NaSbF<sub>4</sub> [#35] by DFT (r2SCAN) => volume per atom 17.0 A^3/atom [experiment: NaSbF4 (P21/c): volume 15.89 Å³/atom (diffraction)]
AlSrH<sub>4</sub>Cl [#59] by DFT (PBE) => net magnetic moment μ 0.00 Bohr magnetons per atom
orthorhombic CdKF<sub>3</sub> by r2SCAN+rVV10 => net magnetic moment μ 0.00 Bohr magnetons per atom
Rh<sub>2</sub>LaCaGe<sub>2</sub> [#51] by DFT (r2SCAN) => formation energy from the elements -0.87 eV/atom
Ba5Au4O [P4mm] by the learned potential PET-MAD, at its own relaxed structure and not DFT's => volume after relaxation with a machine learning potential 30.98 A^3/atom, ML-potential energy of formation for structures optimised with the same potential -1.098 eV/atom, ΔE<sub>MLIP</sub> vs. competing phases (all phases MLIP-relaxed) 124 meV atom⁻¹
PuNiSi3 [I4mm] by DFT (r2SCAN) => volume per atom 15.7 A^3/atom
Pt<sub>2</sub>PdIr<sub>2</sub> [#139] by DFT (r2SCAN) => net magnetic moment μ 0.00 Bohr magnetons per atom
half-Heusler IrTaGe by r2SCAN+rVV10 => crystallographic density D<sub>x</sub> 13.93 g/cm3, E<sub>compound</sub> − E<sub>competing</sub> phases -156 meV atom⁻¹, energy of cohesion 7.35 eV/atom
Be<sub>9</sub>Te<sub>6</sub>Se<sub>2</sub>Br<sub>2</sub> [#35] by hybrid DFT (HSE06) => calculated direct band gap 2.89 eV
BiYO<sub>3</sub> [#148] by r2SCAN+D4 => formation energy from the elements -2.53 eV/atom
TaSr<sub>2</sub>SbO<sub>6</sub> [#146] by DFT (r2SCAN) => crystallographic density D<sub>x</sub> 6.02 g/cm3, E<sub>compound</sub> − E<sub>competing</sub> phases 127 meV atom⁻¹, energy of cohesion 5.86 eV/atom
rocksalt CeN by DFT (r2SCAN) => volume per atom 16.4 A^3/atom [experiment: volume 15.73 Å³/atom (diffraction)]
H|Si2Ge1|CN at +2% strain with 20×10¹² electrons per cm² by VASP (PBE, rigid bands) => Stark-effect gap shift ΔE<sub>g</sub> -107 meV, capacitive equivalent thickness 1.72 nm
ilmenite SnMgO<sub>3</sub> by DFT (r2SCAN) => net magnetic moment μ 0.00 Bohr magnetons per atom
Ge2TeSeS2 [C2] by hybrid DFT (HSE06) => calculated band gap 2.02 eV
AlCa<sub>2</sub>F<sub>7</sub> [#12] by r2SCAN+rVV10 => volume per atom 12.7 A^3/atom [experiment: AlCa2F7 (Pnma): volume 12.84 Å³/atom (diffraction)]
CsCl-type ReTi, (100)-oriented surface by DFT (PBE) => γ<sub>surf</sub> 2.81 J/m^2
cuprostibite (Cu<sub>2</sub>Sb) by DFT (PBE) => net magnetic moment μ 0.00 Bohr magnetons per atom
NiSi2 [Fm-3m] by DFT (r2SCAN) => net magnetic moment μ 0.00 Bohr magnetons per atom
Rh<sub>7</sub>B<sub>3</sub> [#186] by DFT (r2SCAN) => shear elastic modulus 68 GPa, Young's modulus E 188 GPa
PbLi<sub>2</sub>F<sub>6</sub> [#162] by r2SCAN+rVV10, averaged at 300 K => ⟨m<sub>h</sub>*⟩ 7.19 m₀
InSb under +0.5% strain by DFT (PBEsol) => mixing enthalpy ΔH<sub>mix</sub> relative to the binaries 0.0 meV atom⁻¹
SnSe grown at 300 °C (anion share 1) with Na at a doping level of 10^18.6 cm⁻³ by VASP (PBEsol with hybrid band edges) => log10 of the p-type carrier density in 1/cm³ 18.61, acceptor transition level relative to the VBM 0.00163 eV, log₁₀(solubility/cm⁻³) 19.42, supersaturation Δμ -0.195 eV
Ag3SBr [R-3c] by hybrid DFT (HSE06) => calculated band gap 1.67 eV [experiment: Ag3SBr (cubic anti-perovskite, Pm-3m): band gap 0.97 eV (film, photothermal deflection spectroscopy)]